We ran HSE06+D3(BJ) on C26H16O2 (P21/c, no. 14) (biaxially strained by +1% in the (010) plane) (remark: doubtful: the cell isn't fully relaxed) and found that its mean electron mass is 1.47 electron masses.
We ran MACE-MPA-0 (machine-learned potential) on Ga2S3 (gallium(III) sulfide) (Cm, no. 8) (+1.6% axial strain in the [001] direction) and found that its volume is 25.4 Å³ per atom. Experimentally, unstrained Ga2S3 (Cc) has a volume of 21.34 Å³/atom (294 K, diffraction).
We ran r2SCAN+D3(BJ) on C12H8AgN5O3 (C2, no. 5) (under an applied pressure of 3 GPa) and found that its longest distance from H to its first shell of neighbours is 1.080 Å and its change in volume is -12.38 %.
We ran DFT-r2SCAN on Y2Sc2O (P4/mmm, no. 123) (under an applied pressure of 4 GPa) and found that its density of states within about 0.2 eV of the Fermi level is 0.984 states/eV per atom.